DFT results

ordered Mg$_{1.5}$Zn$_{0.5}$SiO$_4$ (Cm), +2% uniaxial strain along [001] | RS-DDH | calculated direct band gap 6.900 eV
ordered AlSb$_{0.25}$P$_{0.75}$ (P2$_1$), on the lattice of Al4SbAs3 | r2SCAN+D3(BJ)-ATM | calculated direct band gap 0.802 eV
RbMgCl3 (Pm-3m), +1% biaxial strain in the (110) plane, other dimensions held | HSE06 | calculated direct band gap 5.893 eV | E(ε) − E(0) 1.247 meV/atom | mean biaxial stress (tension positive) 0.768 GPa
CaRaSe$_2$ (R$\bar{3}$m) | DD-r2SCANH | calculated direct band gap 3.987 eV
KClF6 (R-3) | r²SCAN | calculated direct band gap 3.603 eV
wurtzite BeO (P63mc), at 4 GPa | DD-r2SCANH | calculated direct band gap 11.72 eV; vs experiment: BeO (P63mc) at ambient pressure: band gap 10.6 eV
Th2N2Se (P-3m1), -2% uniaxial strain along [1-100] | PBEsol | calculated direct band gap 1.475 eV
CdLiFrTeSe (C222$_1$) | DSH | calculated direct band gap 2.985 eV
alpha-SnS, +1.5% biaxial strain in the (001) plane | HISS | calculated direct band gap 2.058 eV | E(ε) − E(0) 1.411 meV/atom | mean biaxial stress (tension positive) 0.582 GPa; vs experiment: unstrained SnS (orthorhombic alpha, Pnma): smallest direct gap 1.5 eV
HfZrGeS$_6$ (P3m1), on the lattice of ZrTiGeS6 | TPSS | calculated direct band gap 1.194 eV
GaTe (R$\bar{3}$m), on the lattice of GaSe | r2SCAN+D3(BJ) | calculated direct band gap 2.367 eV; vs experiment: GaTe (P63/mmc): smallest direct gap 1.45 eV (film, optical transmission)
stannite CdCu$_2$SiTe$_4$, +3% biaxial strain in the (110) plane, other dimensions held | HISS+SOC | calculated direct band gap 1.246 eV | E(ε) − E(0) 18.04 meV/atom | mean biaxial stress (tension positive) 3.205 GPa
Ca$_2$SrSSe$_2$ (Immm), -2.4% biaxial strain in the (001) plane | GW (G₀W₀@r2SCAN) | calculated direct band gap 4.200 eV
ordered In$_{0.5}$Ga$_{0.5}$P$_{0.5}$As$_{0.5}$ (Pmm2), -2.4% uniaxial strain along [001] | HSE06 | calculated direct band gap 1.208 eV
AgMgRbTe$_2$ (I$\bar{4}$m2), +1% uniaxial strain along [001], other dimensions held | r²SCAN | calculated direct band gap 2.035 eV
Mg3ZnO4 (Pmmm) | HSE06 | calculated direct band gap 5.416 eV
LiBC$_4$P$_4$ (P$\bar{4}$3m) | HSE06 | calculated direct band gap 4.182 eV | orientationally averaged effective hole mass (harmonic average) 2.889 m0
TlCl$_2$Br (Cm), at 3 GPa | mTASK | calculated direct band gap 2.838 eV
Al6PAs2Sb3 (P3m1), +0.75% biaxial strain in the (0001) plane | HSE06 | calculated direct band gap 0.941 eV
CdLiP (F$\bar{4}$3m), on the lattice of LiCdAs | LDA | calculated direct band gap 0.343 eV; vs experiment: unstrained CdLiP (half-Heusler, F-43m): band gap 1.3 eV
ZnGaInO$_4$ (R3m), at 10 GPa | evGW0@PBEsol | calculated direct band gap 3.609 eV; vs experiment: ZnGaInO4 (R-3m) at ambient pressure: band gap 3.5 eV (single crystal)
La$_3$NOS$_2$ (C2/m), +1.5% shear strain between [100] and [010] | r²SCAN | calculated direct band gap 2.280 eV
ZrHfN$_2$O (I4mm), +0.5% uniaxial strain along [110] | DD-r2SCANH | calculated direct band gap 3.680 eV
HfLaN$_2$I (P2$_1$/m), at 2 GPa | r2SCANh | calculated direct band gap 2.961 eV